Formula  Space group  Functional  Remark  Total magnetic moment per atom [μB/atom]  measured
Pt₂Gd  #227  DFT (PBE)  in its own antiferromagnetic order  0.00  saturation moment per atom = 2.26 μB
SnMnCo₂  #225  BEEF-vdW  -  1.27  saturation moment per atom = 1.24 μB (low temperature compared to Tc, SQUID magnetometry)
FeB-type MnB  #62  revPBE+D3  -  0.90  saturation moment per atom = 0.96 μB
Magnéli phase V₄O₇  -  revPBE  -  0.55  -
Nb₅Ge₃  #140  optB88-vdW  -  0.00  -
NaYbS2  R-3m  PBE0  in its own antiferromagnetic order  0.00  saturation moment per atom = 0.4 μB (in a saturating field, in the basal plane, high-field magnetization)
Th₂S₃  #62  optB86b-vdW  -  0.00  -
FeSb2O4  P42/mbc  HSE06+D3  D3 may have made this false; in its own antiferromagnetic order  0.00  -
Ni3S4  Fd-3m  r2SCAN0  -  0.00  -
KV4O10  Cmcm  revPBE  it relaxed far from the starting structure; in its own antiferromagnetic order  0.00  -
Cr7C3  Pnma  revPBE+D3  -  0.00  -
monoclinic perovskite MnBiO₃  #15  r2SCAN+U  -  0.80  saturation moment per atom = 0.72 μB (monoclinic distorted perovskite, ceramic, 5 K, magnetometry)
ε-FeSi  P213  HSEsol  in its own antiferromagnetic order  0.00  FeSi (phase not stated): saturation moment per atom = 0.1 μB (5 K, disordered alloy, per Fe atom, magnetisation measurements)
monoclinic CePO₄  -  revPBE+D3  -  0.17  -
Eu  Im-3m  PBE+D3  in its own antiferromagnetic order  0.00  -
skutterudite Fe₄CeP₁₂  -  DFT (PBEsol)  -  0.00  -
Sc5Sn3  P63/mcm  revPBE  -  0.00  -
Pd  -  r2SCAN0  -  0.47  -
V  Im-3m  revPBE  -  0.00  -
lacunar spinel Mo₄GaS₈  #216  optB86b-vdW  -  0.08  -
FeLa₄Sb₂Se₁₀  #57  PBE0  in its own antiferromagnetic order  0.00  -
pyrite-type MnTe₂  #205  HSEsol  in its own antiferromagnetic order  0.00  -
orthorhombic Cu₃YBa₂O₇  -  rev-vdW-DF2  -  0.00  -
V₂CAs  #194  MS2  -  0.00  -
beta-FeB  Pnma  rVV10  -  0.57  saturation moment per atom = 0.56 μB (extrapolated to 0 K)
IrSi₃  #186  B3LYP  -  0.00  -
Heusler AlVMn₂  #225  MS2  -  0.50  saturation moment per atom = 0.5 μB (L2_1 Heusler)
szomolnokite (FeSO₄·H₂O)  -  r2SCAN+U  in its own antiferromagnetic order  0.00  -
MnGeP2  I-42d  revPBE  in its own antiferromagnetic order  0.00  -
cubic FeS₂  -  MS2  -  0.00  -
Tl2Ba2CaCu2O8  I4/mmm  r2SCAN meta-GGA  in its own antiferromagnetic order  0.00  -
B2 GaRu  -  AM05  -  0.00  -